{"formula": "La3BN3Cl3", "sg": "P63/m, no. 176", "xc": "a learned potential, which relaxed it where DFT didn't", "MLFF-relaxed volume [A^3/atom]": 18.44, "formation energy E_f from a purely MLIP-based relaxation [eV atom⁻¹]": -1.885, "energy above hull after MLIP-only relaxation [meV/atom]": 209}
{"formula": "MgCd3", "sg": "Imm2", "xc": "r2SCAN meta-GGA", "atomic volume [A^3/atom]": 21, "observed": "MgCd3 (P63/mmc): volume 21.22 Å³/atom (diffraction)"}